We ran r2SCAN+U on rutile FeO₂ and found that its volume is 10.1 Å³/atom. In the lab, FeO2 (P1) shows a volume of 14.21 Å³/atom (diffraction). We ran r2SCAN meta-GGA on La₂Mn₂Si₂N (P4₂/nmc) and found that its volume is 20.2 Å³/atom. When SrGeN2 (P212121) is calculated with r2SCAN meta-GGA, the volume is 14.3 Å³/atom. We ran r2SCAN+rVV10 on HgFe₂Se₄ (I-42m) and found that its volume is 24.3 Å³/atom. When Cs₂AlTaO₅ (P4/nmm) is calculated with r2SCAN meta-GGA, the volume is 17.5 Å³/atom. When LiNiFeV2O8 (P-1) is calculated with r2SCAN meta-GGA, the volume is 10.5 Å³/atom. We ran r2SCAN+rVV10 on NaSrLaBr₆ (P3) and found that its volume is 28.7 Å³/atom. When LiAlSn (P6₃mc) is calculated with DFT (PBE), the volume is 21.7 Å³/atom. When Mn3O(CN2)2 (R3m) is calculated with r2SCAN meta-GGA, the volume is 11.6 Å³/atom. We ran r2SCAN+rVV10 on ZrVCrGa (F-43m) and found that its volume is 16.2 Å³/atom. We ran r2SCAN meta-GGA on Na₃Mg₃As₂P (P4/nmm) and found that its volume is 22.3 Å³/atom. When Pb3Mn5V2O16 (P-3m1) is calculated with r2SCAN+U, the volume is 12.5 Å³/atom. Experimentally, it has a volume of 12.65 Å³/atom (diffraction). When ZnW2O6 (P21/c) (no spin) is calculated with r2SCAN meta-GGA, the volume is 11.1 Å³/atom. We ran r2SCAN meta-GGA on RbTl₂TaS₄ (I-42m) and found that its volume is 30.2 Å³/atom. When Mg2CdF6 (R-3) is calculated with r2SCAN+rVV10, the volume is 11.7 Å³/atom. We ran r2SCAN meta-GGA on Na5CoO2(CO3) (Pmm2) and found that its volume is 14.7 Å³/atom. When Ce₃AlCl₃ (Pm-3m) is calculated with r2SCAN meta-GGA, the volume is 30.0 Å³/atom. When ScZrAl₂ (P4/mmm) is calculated with r2SCAN meta-GGA, the volume is 19.2 Å³/atom. When Li₃Tl₃Br₁₀ (P-1) is calculated with r2SCAN+rVV10, the volume is 27.8 Å³/atom. We ran r2SCAN meta-GGA on LiMg3PbBi (Pmm2) and found that its volume is 26.4 Å³/atom. We ran r2SCAN meta-GGA on KCN (R3m) and found that its volume is 19.3 Å³/atom. When LuMn2S4 (Fd-3m) is calculated with r2SCAN meta-GGA, the volume is 21.5 Å³/atom. When K₃AsS₄ (I-43m) is calculated with r2SCAN meta-GGA, the volume is 28.1 Å³/atom. We ran LAK on KLi₂P (Pmmn) and found that its volume is 21.4 Å³/atom. We ran DFT (PBE) on EuVO3 (Pm-3m) and found that its volume is 11.4 Å³/atom. We ran r2SCAN+D4 on LaTeI (Pnma) and found that its volume is 39.0 Å³/atom. When hexagonal InN is calculated with r2SCAN meta-GGA, the volume is 15.6 Å³/atom. In experiments on InN (P63mc), the volume is 15.39 Å³/atom (diffraction). When Rb3FeO4 (I-42m) is calculated with DFT (PBE), the volume is 22.0 Å³/atom. We ran r2SCAN meta-GGA on Zr₃O₄S₂ (Imm2) and found that its volume is 14.8 Å³/atom. When LiAgIn₂Se₄ (P222₁) is calculated with r2SCAN+rVV10, the volume is 26.8 Å³/atom. When NaY(CO3)2 (P-31c) is calculated with r2SCAN meta-GGA, the volume is 12.0 Å³/atom. We ran DFT (PBE) on NbBAs (P63/mmc) and found that its volume is 13.6 Å³/atom.